First-principles data

Lu₅C₂Cl₉ [No. 2] by r²SCAN -> V/N 21.5 Å3/atom
Sc4Fe3Ga16 [P4/mmm] by r²SCAN -> V/N 16.3 Å3/atom
InPO4·H2O [P-1] by HSE -> V/N 10.5 Å3/atom; vs expt.: volume 10.28 Å³/atom (diffraction)
VCd₃Hg₈Te₁₂ [No. 1] by r2SCAN+rVV10 -> V/N 34.3 Å3/atom
chalcopyrite silver gallium sulfide by r2SCAN+rVV10 -> V/N 21.2 Å3/atom; vs expt.: volume 21.30 Å³/atom (diffraction)
ZrSc₅N₄ [No. 12] by r²SCAN -> V/N 14.1 Å3/atom
Ca₂SrSb₂ [No. 164] by HSEsol -> V/N 35.4 Å3/atom
AlZnSr [No. 12] by r²SCAN -> V/N 24.4 Å3/atom
Ta18PtGe11 [C2] by r²SCAN -> V/N 16.5 Å3/atom
Sn₂Ti₆N [No. 164], NM calculation by r²SCAN -> V/N 16.1 Å3/atom
Nb₁₂RuBi₃O₃₆ [No. 1] by r²SCAN -> V/N 12.8 Å3/atom
bismuth oxide [No. 56] by HSE -> V/N 19.2 Å3/atom; vs expt.: volume 17.62 Å³/atom (293 K, diffraction)
strontium scandate [No. 63] by r²SCAN -> V/N 12.6 Å3/atom
Ga₂₀Ag₃NaS₃₂ [No. 121] by HSE -> V/N 22.4 Å3/atom
Chevrel-phase Mo₃S₄ by r²SCAN -> V/N 19.3 Å3/atom; vs expt.: volume 18.99 Å³/atom (diffraction)
InPtLa [No. 189] by r2SCAN+rVV10 -> V/N 23.6 Å3/atom